DFT results

formula; space group; system; functional; result; experiment
TiInN2; P4/mmm; -; PET-OMat-S (machine-learned potential); "stiffness matrix element C44 79.51 GPa; ν_VRH 0.294; aggregate compressional wave velocity V_P 6.724 km s⁻¹; speed of sound (shear waves, polycrystal) 3.631 km s⁻¹; Debye temperature (elastic) 535.0 K"; -
Mg2ZrGeO6; R3; -; MACE-MPA-0 (machine-learned potential); "stiffness matrix element C44 79.03 GPa; ν_VRH 0.271; aggregate compressional wave velocity V_P 7.344 km s⁻¹; speed of sound (shear waves, polycrystal) 4.116 km s⁻¹; Debye temperature (elastic) 614.8 K"; -
SnSi4C5; P3m1; -; PET-OMat-S (machine-learned potential); stiffness matrix element C44 135.9 GPa; -
GeHfO2S; P4/mmm; -; SevenNet-0 (machine-learned potential); "stiffness matrix element C44 19.14 GPa; ν_VRH 0.314"; -
Sr2CaO3; P-3m1; -; SevenNet-0 (machine-learned potential); "stiffness matrix element C44 55.01 GPa; ν_VRH 0.242; aggregate compressional wave velocity V_P 5.960 km s⁻¹; speed of sound (shear waves, polycrystal) 3.478 km s⁻¹; Debye temperature (elastic) 451.5 K"; -
Ga4AlN5 (gallium aluminum nitride); R3m; -; SevenNet-0+D3(BJ) (machine-learned potential); "stiffness matrix element C44 77.80 GPa; ν_VRH 0.297; empirically predicted hardness H_V 13.67 GPa; aggregate compressional wave velocity V_P 7.530 km s⁻¹; speed of sound (shear waves, polycrystal) 4.046 km s⁻¹; Debye temperature (elastic) 599.6 K"; -
Sc2InGaO6 (scandium indium gallium oxide); P-6m2; -; MACE-MPA-0 (machine-learned potential); "stiffness matrix element C44 79.80 GPa; ν_VRH 0.329; aggregate compressional wave velocity V_P 7.047 km s⁻¹; speed of sound (shear waves, polycrystal) 3.561 km s⁻¹; Debye temperature (elastic) 513.4 K"; -
KLaNb2O6 (potassium lanthanum niobium oxide); P4/mmm; -; MACE-MPA-0 (machine-learned potential); "stiffness matrix element C44 46.55 GPa; ν_VRH 0.335; aggregate compressional wave velocity V_P 6.819 km s⁻¹; speed of sound (shear waves, polycrystal) 3.397 km s⁻¹; Debye temperature (elastic) 476.8 K"; -
intermetallic La3Sn; Pm-3m; -; GGA-PBEsol; "stiffness matrix element C44 34.50 GPa; ν_VRH 0.268; aggregate compressional wave velocity V_P 3.394 km s⁻¹; speed of sound (shear waves, polycrystal) 1.911 km s⁻¹; Debye temperature (elastic) 203.2 K"; -
PbSi6C7; R3m; -; MACE-MPA-0 (machine-learned potential); "stiffness matrix element C44 96.30 GPa; ν_VRH 0.252; aggregate compressional wave velocity V_P 8.816 km s⁻¹; speed of sound (shear waves, polycrystal) 5.078 km s⁻¹; Debye temperature (elastic) 741.4 K"; -
MnFe6Co; P4/mmm; -; PET-OMat-S (machine-learned potential); "stiffness matrix element C44 106.9 GPa; ν_VRH 0.280; aggregate compressional wave velocity V_P 5.798 km s⁻¹; speed of sound (shear waves, polycrystal) 3.207 km s⁻¹; Debye temperature (elastic) 473.8 K"; -
InGa2As3 (indium gallium arsenide); P6_3mc; -; GGA-PBE; "stiffness matrix element C44 26.84 GPa; ν_VRH 0.255; empirically predicted hardness H_V 4.831 GPa; aggregate compressional wave velocity V_P 4.346 km s⁻¹; speed of sound (shear waves, polycrystal) 2.491 km s⁻¹; Debye temperature (elastic) 279.1 K"; -
MgCd2ZnO4; R3m; -; SevenNet-0 (machine-learned potential); "stiffness matrix element C44 21.54 GPa; ν_VRH 0.378; aggregate compressional wave velocity V_P 5.057 km s⁻¹; speed of sound (shear waves, polycrystal) 2.238 km s⁻¹; Debye temperature (elastic) 307.6 K"; -
Hg3ZnS2Se2; I4/mmm; -; PET-OMAD-S (machine-learned potential); "stiffness matrix element C44 22.62 GPa; ν_VRH 0.338; aggregate compressional wave velocity V_P 3.486 km s⁻¹; speed of sound (shear waves, polycrystal) 1.723 km s⁻¹; Debye temperature (elastic) 210.1 K"; -
Ca2ZrTiO6 (calcium zirconium titanium oxide); P4/mmm; -; rigid-ion Morse (force field); stiffness matrix element C44 79.63 GPa; -
NaLiTaNbO6; R3; -; MACE-MPA-0 (machine-learned potential); "stiffness matrix element C44 47.56 GPa; ν_VRH 0.259; aggregate compressional wave velocity V_P 5.560 km s⁻¹; speed of sound (shear waves, polycrystal) 3.172 km s⁻¹; Debye temperature (elastic) 460.7 K"; -
CdNiO2 (cadmium nickel oxide); R-3m; -; MACE-MPA-0 (machine-learned potential); "stiffness matrix element C44 78.56 GPa; ν_VRH 0.300; aggregate compressional wave velocity V_P 6.198 km s⁻¹; speed of sound (shear waves, polycrystal) 3.312 km s⁻¹; Debye temperature (elastic) 489.0 K"; -
TiBiAl2O6; R3; -; CHGNet 0.3.0 (machine-learned potential); "stiffness matrix element C44 44.79 GPa; ν_VRH 0.315; aggregate compressional wave velocity V_P 5.109 km s⁻¹; speed of sound (shear waves, polycrystal) 2.657 km s⁻¹; Debye temperature (elastic) 402.5 K"; -
intermetallic IrCu; P-6m2; -; PET-OMat-S (machine-learned potential); "stiffness matrix element C44 48.44 GPa; ν_VRH 0.339; aggregate compressional wave velocity V_P 4.570 km s⁻¹; speed of sound (shear waves, polycrystal) 2.256 km s⁻¹; Debye temperature (elastic) 316.6 K"; -
Rh6GeSi; P4/mmm; -; PET-OMat-S (machine-learned potential); stiffness matrix element C44 112.9 GPa; -
AlSc2N3; P-3m1; -; MACE-MPA-0 (machine-learned potential); stiffness matrix element C44 133.9 GPa; -
MoSeTe; P-6m2; -; MACE-MPA-0+D3(BJ) (machine-learned potential); "stiffness matrix element C44 12.08 GPa; ν_VRH 0.269"; -
InPO4; P3121; -; SevenNet-0 (machine-learned potential); "stiffness matrix element C44 17.17 GPa; ν_VRH 0.247; aggregate compressional wave velocity V_P 3.280 km s⁻¹; speed of sound (shear waves, polycrystal) 1.901 km s⁻¹; Debye temperature (elastic) 252.6 K"; -
intermetallic AuScHg2; Fm-3m; -; GGA-PBE; "stiffness matrix element C44 45.91 GPa; ν_VRH 0.418"; -
Bi2InN3 (bismuth indium nitride); P-3m1; -; PET-OMat-S (machine-learned potential); "stiffness matrix element C44 59.48 GPa; ν_VRH 0.328; aggregate compressional wave velocity V_P 4.525 km s⁻¹; speed of sound (shear waves, polycrystal) 2.291 km s⁻¹; Debye temperature (elastic) 305.6 K"; -
BaCaSn2O6 (barium calcium tin oxide); P4/mmm; -; rigid-ion Morse (force field); stiffness matrix element C44 82.63 GPa; -
beta-Sn3N4; P63/m; -; SevenNet-l3i5+D3(BJ) (machine-learned potential); stiffness matrix element C44 30.86 GPa; -
InPbTe2 (indium lead telluride); P4/mmm; -; MACE-MPA-0 (machine-learned potential); "stiffness matrix element C44 11.73 GPa; ν_VRH 0.298; aggregate compressional wave velocity V_P 2.855 km s⁻¹; speed of sound (shear waves, polycrystal) 1.531 km s⁻¹; Debye temperature (elastic) 157.8 K"; -
BeMg3O4; I-42m; -; PET-OMat-S (machine-learned potential); "stiffness matrix element C44 97.76 GPa; ν_VRH 0.271; aggregate compressional wave velocity V_P 8.945 km s⁻¹; speed of sound (shear waves, polycrystal) 5.015 km s⁻¹; Debye temperature (elastic) 752.5 K"; -
In3GaAl3P7 (indium gallium aluminum phosphide); R3m; -; MACE-MPA-0 (machine-learned potential); stiffness matrix element C44 30.51 GPa; -
AlGaS3; R3c; -; PET-OMat-S (machine-learned potential); "stiffness matrix element C44 27.95 GPa; ν_VRH 0.315; aggregate compressional wave velocity V_P 6.283 km s⁻¹; speed of sound (shear waves, polycrystal) 3.267 km s⁻¹; Debye temperature (elastic) 414.4 K"; -
NbAs; I41md; on the lattice of NbP; r²SCAN; "stiffness matrix element C44 100.3 GPa; ν_VRH 0.307; aggregate compressional wave velocity V_P 6.815 km s⁻¹; speed of sound (shear waves, polycrystal) 3.597 km s⁻¹; Debye temperature (elastic) 475.4 K"; unstrained NbAs (Weyl semimetal phase, I41md): Debye temperature = 450 K (single crystal, calorimetric, thermal relaxation calorimetry)